MoRu2Co [Cmcm]
functional: DFT (PBEsol)
volume: 12.9 Å³ per atom

intermetallic Mo3Ru3Ga2 [#160]
functional: hybrid DFT (HSE06)
volume: 14.2 Å³ per atom

BeHgPbSe4 (beryllium mercury lead selenide) [#39]
functional: DFT (PBEsol)
volume: 26.1 Å³ per atom

CSe2 [P42/mnm], at 1.5 GPa
functional: DFT (LDA)
volume: 24.1 Å³ per atom

L12 TiPd3, +1.2% biaxial strain in the (111) plane
functional: DFT (LDA)
volume: 14.3 Å³ per atom
experiment: unstrained TiPd3 (Pm-3m): volume = 13.94 Å³/atom (diffraction)

intermetallic Co2AlGa2 [#164]
functional: MACE-MPA-0 (machine-learned potential)
volume: 13.8 Å³ per atom

BaCaV2O7 (barium calcium vanadium oxide) [#5]
functional: r2SCAN+D3(BJ)-ATM
volume: 16.1 Å³ per atom

B1 HfN, +1.2% uniaxial strain along [111]
functional: revTPSS
volume: 11.5 Å³ per atom
experiment: unstrained HfN (Fm-3m): volume = 11.53 Å³/atom (diffraction)

Ba2IrPdO6 (barium iridium palladium oxide) [#225]
functional: DFT (r2SCAN)
volume: 13.6 Å³ per atom

C8H6O4S2W [P-1]
functional: r2SCAN+D3(BJ)
volume: 13.2 Å³ per atom
experiment: volume = 13.60 Å³/atom (100 K, diffraction)

Zn2LaAuTe4 (zinc lanthanum gold telluride) [#10], at 1 GPa
functional: PET-OMat-S (machine-learned potential)
volume: 27.5 Å³ per atom

intermetallic Mn3Ga [#221]
functional: DFT (PBEsol)
volume: 11.5 Å³ per atom